corundum-type In2O3 [R-3c], (0001) surface, 7.3 Å film by r2SCAN+D4 => IP 6.72 eV [expt.: In2O3 (Ia-3): ionisation energy 8.15 eV]
WSeS (tungsten sulfide selenide) [No. 12], isolated sheet, 3-layer stack by HSE06@PBE => CBM depth below vacuum 3.57 eV
PtSnS2Se2 [No. 6] by r2SCAN+D3(BJ) => calculated max. energy gap near EF 0.875 eV, calculated HOMO-LUMO gap 0.875 eV
PtIr(0 1 0) surface [No. 59], 11.6 Å slab by MACE-MPA-0 (machine-learned potential) => surface energy γ 2.41 J m-2
fluorite CdF2 [Fm-3m] by LDA (VWN) => hole effective mass mh* harmonically averaged over directions 2.736 mₑ
CaCl2-type CaBr2 [Pnnm], (001) surface, 10.8 Å film by HSE06 => IP 7.28 eV
WTaS4, La_Ta defect in a sheet, 1/6 substitution by PBE (remark: doubtful: it includes the strain energy of another functional's geometry) => ΔE_sub 1.74 eV
CuPbO2 [P4mm], sheet, 2 layers by rev-vdW-DF2 => average nearest-neighbor distance ⟨dNN⟩ 2.054 Å, z_max − z_min of the atomic positions 5.946 Å, average spacing between adjacent layers 4.310 Å
NbTaInLiN4 [No. 22] by WC (remark: doubtful: it includes the strain energy of another functional's geometry) => ΔE_mix vs. I-4m2 LiInTa2N4 and I-4m2 LiInNb2N4 -6.426 meV per atom
ScAlO3 [R3c], Pb substituting for Al, 12.5% Pb by PBE => lattice parameter along the a axis 5.192 Å, unit-cell edge length c 13.77 Å, average distance from the dopant site to its 6 nearest neighbors 2.299 Å, lattice volume change on a per-atom basis 6.658 %
WMoS2Se2 [P3m1], neutral Mo-on-W antisite, 24-atom cell by PBE+D3(BJ) => mean outward relaxation of the nearest neighbours around the defect -0.003 Å, maximum host-atom displacement Δr_max 0.006 Å
Sc2Y2Si3(11-20) surface [No. 187], 4.7 Å slab by PBEsol (remark: doubtful: the gap is so narrow that the bands may be crossed or inverted) => calculated minimum direct energy gap 0.066 eV
B1 tantalum(IV) carbide, neutral V_Ta defect, Ta-rich case, periodic cell with 32 atoms by PBE => defect formation enthalpy ΔHf 4.13 eV
ordered Ge0.5Si2.5N4 [No. 6], neutral Si_i defect, 28-atom simulation cell, with respect to the elemental phases by PBE => defect formation enthalpy ΔHf 6.04 eV
NiCdZnSn [P3m1], (11-20) surface, 8.4 Å film by SevenNet-l3i5 (machine-learned potential) => surface energy γ 0.69 J m-2
ZnSiO3 (zinc metasilicate) [No. 161] by SevenNet-l3i5 (machine-learned potential) => average volume per atom 8.7 Å³ per atom [expt.: ZnSiO3 (C2/c): volume 11.05 Å³/atom (diffraction)]
NiCoB2(0 1 0) surface [No. 38], 5.8 Å slab by PBE => average DOS within approximately ±0.2 eV of the Fermi level 0.688 states/eV per atom
TiO2-II [Pbcn], Ga substituting for Ti, 25% Ga by PBEsol+U => total spin magnetic moment of the cell 1 μ_B, max. atomic spin moment ms 0.383 μ_B
NiPdSeTe(11-20) surface [No. 156], 5.9 Å slab by PBE => average DOS within approximately ±0.2 eV of the Fermi level 0.592 states/eV per atom
ZrTaSe2Te2 [P2/m] by PBE => average DOS within approximately ±0.4 eV of the Fermi level 0.482 states/eV per atom
ordered Sn0.5Si2.5C [No. 8] by r²SCAN => calculated density 3.861 g/cc, average nearest-neighbor distance ⟨dNN⟩ 2.043 Å, lattice parameter along the a axis 15.14 Å, length of lattice vector b 3.036 Å, unit-cell edge length c 5.326 Å, ∠(a, c) of the conventional cell 95.81 degrees
Sn2NaAs2(11-20) surface [No. 166], 4.1 Å slab by r²SCAN => work function 4.36 eV
Fe2P-type Pt2Ge by BLYP (remark: doubtful: it includes the strain energy of another functional's geometry) => formation energy from the elements -0.15 eV per atom
CsO (caesium peroxide) [No. 71], N_O defect, 1/16 substitution by PBEsol => ΔE_sub 2.78 eV
C54 titanium disilicide by PBEsol => formation energy from the elements -0.67 eV per atom [expt.: formation enthalpy -170.9 kJ/mol (powder, high-temperature calorimetry)]
NbZrBSi(11-20) surface [No. 160], 3.4 Å slab by RPBE => CBM depth below vacuum 3.96 eV
GeCu2O4 [No. 121] by PBE (remark: without LO-TO splitting) => highest-frequency Γ mode without LO–TO splitting 640 cm⁻¹
AlGaYN3(1 0 0) surface [No. 4], 15.3 Å slab by PBE => average nearest-neighbor distance ⟨dNN⟩ 1.953 Å, height difference between the highest and lowest nuclei in the film 13.75 Å, smallest interatomic separation 1.819 Å
ordered Mg0.5Cd0.25Zn0.25S [No. 160], Sb_S defect (next to 1 Mg and 3 Zn), 1/16 substitution by r²SCAN (remark: doubtful: the moment doesn't fit the electron count, so bands are partly filled on this k-mesh) => total spin magnetic moment of the cell 0.783 μ_B, max. atomic spin moment ms 0.210 μ_B
ordered Ga0.5Al0.5N, (11-20)-cut slab, ≈8 Å thick, Ga → In substitution at the outermost Ga sites by HSE06@PBE => CBM depth below vacuum 3.55 eV
ordered K0.5Li0.5TaO3 [No. 146], neutral Li_Ta defect (site 2 of 2), 30-atom supercell by PBEsol => mean outward relaxation of the nearest neighbours around the defect 0.206 Å, maximum host-atom displacement Δr_max 0.378 Å
AlGaS3(0 0 1) surface [No. 12], 20.6 Å slab by PBEsol (remark: doubtful: it includes the strain energy of another functional's geometry) => surface energy γ 0.69 J m-2